First-principles data

| compound | space group | case | theory | remark | result | measured |
|---|---|---|---|---|---|---|
| Al₆WTi | C2/m | - | DFT (LDA) | - | density of states within about 0.2 eV of the Fermi level 0.255 states/eV per atom | - |
| double perovskite MoCoBa₂O₆ | - | - | WC | - | density of states within about 0.2 eV of the Fermi level 0.442 states/eV per atom; spin polarisation near the Fermi level -99.99 %; largest spin moment on one atom 2.572 μB | ordered moment 2 μB (for Co, 4 K, neutron diffraction) |
| NbMoO₄ | Cmmm | - | PBEsol+U | - | density of states within about 0.2 eV of the Fermi level 0.495 states/eV per atom | - |
| rhombohedral bismuth ferrite | R3c | uniaxially strained by +1% along [11-20], zero transverse strain | DFT-PBE | not the ground state | density of states within about 0.2 eV of the Fermi level 0.606 states/eV per atom; spin polarisation near the Fermi level -57.98 %; largest spin moment on one atom 3.392 μB; energy relative to the unstrained cell 0.518 meV/atom; uniaxial stress, positive in tension 1.793 GPa | BiFeO3 (R3c): ordered moment 3.9 μB (for Fe, give or take 0.2, including the spin that spreads onto neighbouring oxygen, at 5 K, by inelastic neutron scattering, on a single crystal) |